TiPt$_{2}$Al (space group P4/mmm, #123), -1% biaxial strain in the (001) plane / DFT (r2SCAN) / minimum optical phonon frequency ω$_{min}$ at the Γ point (imaginary modes negative) 79.74 1/cm
RbRuS$_{2}$ (space group C2/c, #15) / TM (remark: doubtful: it includes the strain energy of another functional's geometry) / formation energy per atom -0.7 eV per atom
VPtS4 (space group P2/m) / vdW-DF-C09 (remark: doubtful: it includes the strain energy of another functional's geometry) / formation energy per atom -0.8 eV per atom
Mn$_{2}$FeCoNi$_{2}$ (space group P3m1, #156) / SOGGA / net magnetization 1.9 Bohr magnetons per atom
HfTiCu (space group P4/nmm, #129) / PET-MAD-S 1.6 (machine-learned potential) (remark: without LO-TO splitting) / highest optical phonon frequency at Γ 275 1/cm
BaSrPb$_{2}$Se$_{4}$ (space group P2/m, #10) / GLLB-SC / hole effective mass (harmonic mean over directions) 0.413 m₀
Mn$_{2}$FePtNi$_{2}$ (space group P4mm, #99) / MACE-MPA-0 (machine-learned potential) / G$_{H}$ 58.61 GPa / Hill-averaged Young's modulus 156.5 GPa / C$_{11}$ 230.3 GPa / C$_{12}$ 78.63 GPa / C$_{13}$ 162.3 GPa / C$_{33}$ 205.7 GPa
ordered CaS$_{0.25}$Se$_{0.75}$ (space group R$\bar{3}$m, #166) / MS-PBEl / mean atomic volume 26 Å^3/atom
La2NOCl (space group P3m1) / SG4 / C$_{33}$ 84.88 GPa / C$_{44}$ 35.09 GPa / Hill-averaged Poisson ratio 0.300 / polycrystalline longitudinal sound velocity 4.511 km s⁻¹ / v$_{t}$ (polycrystal) 2.412 km s⁻¹ / Debye temperature from elastic wave velocities 294.2 K
GeTiO$_{3}$ (space group P4mm, #99) / LAK / median optical transition energy 6.821 eV
Be$_{4}$FeSi (space group F$\bar{4}$3m, #216) / LAK / formation energy per atom -0.1 eV per atom
C$_{3}$H$_{5}$N$_{3}$O$_{8}$ (space group Cmc2$_{1}$, #36), -1% biaxial strain in the (001) plane / PET-OMat-S+D3(BJ) (machine-learned potential) / mean atomic volume 10 Å^3/atom; vs measured: unstrained C3H5N3O8 (Cmc21): volume 10.48 Å³/atom (293 K, diffraction)
H$_{8}$TiP$_{2}$F$_{6}$ (space group P$\bar{3}$m1, #164) / SevenNet-l3i5+D3(BJ) (machine-learned potential) / mean atomic volume 10 Å^3/atom
Ba$_{5}$In (space group P4/mmm, #123), +2% uniaxial strain along [100] / DFT (PBEsol) / average DOS within approximately ±0.2 eV of the Fermi level 1.530 states/eV per atom / strain energy 1.321 meV atom⁻¹ / uniaxial tensile stress (negative in compression) 0.408 GPa
IrCu$_{6}$ (space group R$\bar{3}$m, #166), -0.5% uniaxial strain along [0001] / DFT (r2SCAN) / mean atomic volume 12 Å^3/atom
Ba$_{2}$Ni$_{3}$PdP$_{8}$ (space group P$\bar{4}$m2, #115) / SevenNet-l3i5 (machine-learned potential) / C$_{11}$ 101.2 GPa / C$_{12}$ 120.4 GPa / C$_{13}$ 74.24 GPa / C$_{33}$ 130.8 GPa / C$_{44}$ 34.15 GPa
Mg5Pd4Fe (space group P4/mmm) / MACE-MPA-0 (machine-learned potential) (remark: doubtful: it relaxed to a cell whose proportions differ from the given one's by over 8%) / formation energy per atom -0.5 eV per atom
PbPd$_{6}$Bi (space group P4/mmm, #123) / rMS-RPBEl / mean atomic volume 17 Å^3/atom
Ga2Al3P5 (space group R3m) / DFT (r2SCAN) / mean atomic volume 20 Å^3/atom
ordered Sr$_{0.8}$Ba$_{0.2}$S (space group I4/mmm, #139) / DFT (r2SCAN) / mean atomic volume 29 Å^3/atom
CO$_{2}$ (space group R$\bar{3}$c, #167), at 1 GPa / HSE06+D3 / theoretical smallest valence-to-conduction band gap at the same k-point 8.577 eV
Cs$_{4}$Na$_{2}$SbP (space group P$\bar{6}$m2, #187) / DFT (PBEsol) / bulk elastic modulus 13 GPa
Ru$_{8}$Si (space group I4/mmm, #139), -1.2% uniaxial strain along [110] / PET-OMat-S (machine-learned potential) / mean atomic volume 14 Å^3/atom
Ag$_{5}$PdAl (space group P1, #1) / DFT (PBEsol) / average DOS within approximately ±0.2 eV of the Fermi level 0.307 states/eV per atom
Pt$_{2}$AuAl (space group P4/mmm, #123) / hybrid DFT (HSE06) / formation energy per atom -0.8 eV per atom
NbW (space group Amm2, #38), -1.6% uniaxial strain along [001] / optB88-vdW / average DOS within approximately ±0.2 eV of the Fermi level 0.614 states/eV per atom
BaAl$_{2}$Ga$_{2}$O$_{7}$ (space group P6$_{3}$/m, #176) / DFT (r2SCAN) / effective mass of electrons 0.38 m₀
T′-phase La$_{2}$CuO$_{4}$, +1.6% biaxial strain in the (100) plane / optB88-vdW / average DOS within approximately ±0.2 eV of the Fermi level 0.151 states/eV per atom
ordered ZnGa$_{0.5}$Al$_{0.5}$ (space group C2/m, #12) / hybrid DFT (HSE06) (remark: doubtful: it relaxed to a cell whose proportions differ from the given one's by over 8%) / formation energy per atom 0.0 eV per atom
HgMg$_{2}$Zn$_{2}$SeTe$_{4}$ (space group Cm, #8) / hybrid DFT (HSE06) / theoretical band gap E$_{g}$ 1.1 eV
Cd$_{3}$Hg$_{2}$ZnSe$_{6}$ (space group P3m1, #156) / DFT (PBEsol) / G$_{H}$ 15.34 GPa / Hill-averaged Young's modulus 41.98 GPa / C$_{11}$ 72.45 GPa / C$_{12}$ 44.46 GPa / C$_{13}$ 38.81 GPa / C$_{33}$ 90.61 GPa
VSn2 (space group I4/mcm) / DFT (PBEsol) / mean atomic volume 20 Å^3/atom; vs measured: VSn2 (Fddd): volume 20.24 Å³/atom (diffraction)